Computed values

ReMn3Sb2 (P-4m2) | DFT-r2SCAN | site magnetic moment (max.): 3.93 μ_B | saturation magnetic polarisation Js: 0.49 T | modulus of the electron spin polarization P(EF): 25 % | min(E_non-FM) − EFM: -52 meV per magnetic atom
Mn5Fe13Ga7Ge3 (Pmm2) | DFT-r2SCAN | site magnetic moment (max.): 3.21 μ_B | saturation magnetic polarisation Js: 1.56 T | modulus of the electron spin polarization P(EF): 10 % | min(E_non-FM) − EFM: 27 meV per magnetic atom
ReMn2Ir3 (P4/mmm) | DFT-r2SCAN | site magnetic moment (max.): 3.77 μ_B | saturation magnetic polarisation Js: 0.12 T | modulus of the electron spin polarization P(EF): 1 % | min(E_non-FM) − EFM: -112.1 meV per magnetic atom
LaThI6 (R3) | vdW-DF3-opt2 | site magnetic moment (max.): 0.23 μ_B | saturation magnetic polarisation Js: 0.03 T | modulus of the electron spin polarization P(EF): 74 %
cubic BaFeO3 | DFT-r2SCAN | site magnetic moment (max.): 3.29 μ_B | saturation magnetic polarisation Js: 0.76 T | modulus of the electron spin polarization P(EF): 98 % | min(E_non-FM) − EFM: 14 meV per magnetic atom [measured: saturation moment per atom = 0.7 μB (cubic perovskite, powder, in a saturating field, magnetisation)]
Gd3SnC (Pm-3m) | DFT-r2SCAN | site magnetic moment (max.): 7.02 μ_B | saturation magnetic polarisation Js: 2.11 T | modulus of the electron spin polarization P(EF): 57 % | min(E_non-FM) − EFM: 34 meV per magnetic atom
TiFeCo (Imma) | DFT-r2SCAN | site magnetic moment (max.): 2.56 μ_B | saturation magnetic polarisation Js: 0.81 T | modulus of the electron spin polarization P(EF): 40 %
CrGeTe2 (P4/mmm) | DFT-HSE06 | site magnetic moment (max.): 3.99 μ_B | saturation magnetic polarisation Js: 0.48 T | min(E_non-FM) − EFM: 40 meV per magnetic atom
TcPd9CAs (Pmm2) | DFT-r2SCAN | site magnetic moment (max.): 0.80 μ_B | saturation magnetic polarisation Js: 0.00 T | modulus of the electron spin polarization P(EF): 0.0 % | min(E_non-FM) − EFM: -5.3 meV per magnetic atom
CmNiSi3 (I4mm) | DFT-r2SCAN | site magnetic moment (max.): 6.75 μ_B | saturation magnetic polarisation Js: 1.00 T | modulus of the electron spin polarization P(EF): 21 % | min(E_non-FM) − EFM: 9 meV per magnetic atom
VMoO5 (Cm) | r2SCAN+U (remark: the magnetic order is undecided) | site magnetic moment (max.): 0.34 μ_B | saturation magnetic polarisation Js: 0.13 T | min(E_non-FM) − EFM: 0.0 meV per magnetic atom [measured: VMoO5 (P4/n): ordered moment = 0.41 μB (for V, 2 K, neutron powder diffraction)]
VAs (Cmcm) | DFT-r2SCAN | site magnetic moment (max.): 1.56 μ_B | saturation magnetic polarisation Js: 0.00 T | modulus of the electron spin polarization P(EF): 0.0 %
LiNb3O4 (P-4m2) | DFT-r2SCAN (remark: the magnetic order is undecided) | site magnetic moment (max.): 0.88 μ_B | saturation magnetic polarisation Js: 0.00 T | modulus of the electron spin polarization P(EF): 0.0 % | min(E_non-FM) − EFM: -180 meV per magnetic atom
KNdCuO3 (C2/m) | DFT-r2SCAN (remark: 4f moments left out) | site magnetic moment (max.): 0.47 μ_B | saturation magnetic polarisation Js: 0.00 T | min(E_non-FM) − EFM: -77 meV per magnetic atom
PbV6S8 (P1) | DFT-r2SCAN | site magnetic moment (max.): 1.85 μ_B | saturation magnetic polarisation Js: 0.00 T | modulus of the electron spin polarization P(EF): 0.0 % | min(E_non-FM) − EFM: -279 meV per magnetic atom
ZrTi2Si (I-4) | DFT-r2SCAN | site magnetic moment (max.): 0.54 μ_B | saturation magnetic polarisation Js: 0.00 T | modulus of the electron spin polarization P(EF): 0.0 % | min(E_non-FM) − EFM: -11 meV per magnetic atom
Ni2RhPt2 (P4/m) | DFT-r2SCAN | site magnetic moment (max.): 1.00 μ_B | saturation magnetic polarisation Js: 0.62 T | modulus of the electron spin polarization P(EF): 49 % | min(E_non-FM) − EFM: 34 meV per magnetic atom
GeVSe (P4/nmm) | DFT-r2SCAN | site magnetic moment (max.): 1.77 μ_B | saturation magnetic polarisation Js: 0.00 T | modulus of the electron spin polarization P(EF): 0.0 % | min(E_non-FM) − EFM: -70.4 meV per magnetic atom
ZrNi2P2 (P-3m1) | DFT-r2SCAN (remark: the magnetic order is undecided) | site magnetic moment (max.): 0.12 μ_B | saturation magnetic polarisation Js: 0.05 T | modulus of the electron spin polarization P(EF): 10 % | min(E_non-FM) − EFM: 1 meV per magnetic atom
FeIBr (P2221) | r2SCAN+rVV10 | site magnetic moment (max.): 3.37 μ_B | saturation magnetic polarisation Js: 0.00 T | min(E_non-FM) − EFM: -41 meV per magnetic atom
CrOBr (Pmmn) | r2SCAN+rVV10 (remark: the magnetic order is undecided) | site magnetic moment (max.): 2.44 μ_B | saturation magnetic polarisation Js: 0.67 T | min(E_non-FM) − EFM: 0.0 meV per magnetic atom
1T-VCl2 | r2SCAN+rVV10 | site magnetic moment (max.): 2.42 μ_B | saturation magnetic polarisation Js: 0.00 T | min(E_non-FM) − EFM: -57 meV per magnetic atom
La3Co4Ge2Si2 (I4/mmm) | DFT-r2SCAN | site magnetic moment (max.): 1.04 μ_B | saturation magnetic polarisation Js: 0.00 T | modulus of the electron spin polarization P(EF): 0.0 % | min(E_non-FM) − EFM: -10 meV per magnetic atom
FeBe3Al2 (R-3m) | DFT-r2SCAN | site magnetic moment (max.): 0.54 μ_B | saturation magnetic polarisation Js: 0.08 T | modulus of the electron spin polarization P(EF): 8 % | min(E_non-FM) − EFM: 6 meV per magnetic atom
SrLaAl4 (Imm2) | DFT-r2SCAN | site magnetic moment (max.): 0.19 μ_B | saturation magnetic polarisation Js: 0.08 T | modulus of the electron spin polarization P(EF): 62 %
AgCdSb2O7 (Imma) | DFT-r2SCAN | site magnetic moment (max.): 0.45 μ_B | saturation magnetic polarisation Js: 0.00 T | min(E_non-FM) − EFM: -17 meV per magnetic atom
PrCoSi (P4/nmm) | DFT-r2SCAN (remark: 4f moments left out) | site magnetic moment (max.): 0.86 μ_B | saturation magnetic polarisation Js: 0.00 T | modulus of the electron spin polarization P(EF): 0.0 % | min(E_non-FM) − EFM: -9 meV per magnetic atom
LaScGe (I4/mmm) | DFT-r2SCAN (remark: the magnetic order is undecided) | site magnetic moment (max.): 0.26 μ_B | saturation magnetic polarisation Js: 0.15 T | modulus of the electron spin polarization P(EF): 61 % | min(E_non-FM) − EFM: 4 meV per magnetic atom
Mn4CuSn2Sb2 (Pmm2) | DFT-r2SCAN | site magnetic moment (max.): 3.92 μ_B | saturation magnetic polarisation Js: 0.94 T | modulus of the electron spin polarization P(EF): 20 % | min(E_non-FM) − EFM: 25 meV per magnetic atom
Sr3GdRhO6 (R-3c) | DFT-r2SCAN (remark: the magnetic order is undecided) | site magnetic moment (max.): 6.85 μ_B | saturation magnetic polarisation Js: 0.52 T | min(E_non-FM) − EFM: 0.0 meV per magnetic atom
Fe4CoSi5 (R-3m) | DFT-r2SCAN (remark: the magnetic order is undecided) | site magnetic moment (max.): 0.71 μ_B | saturation magnetic polarisation Js: 0.16 T | modulus of the electron spin polarization P(EF): 69 % | min(E_non-FM) − EFM: 1 meV per magnetic atom
Gd2Ru2Al (Cmce) | DFT-r2SCAN | site magnetic moment (max.): 7.10 μ_B | saturation magnetic polarisation Js: 1.62 T | modulus of the electron spin polarization P(EF): 33 % | min(E_non-FM) − EFM: 18 meV per magnetic atom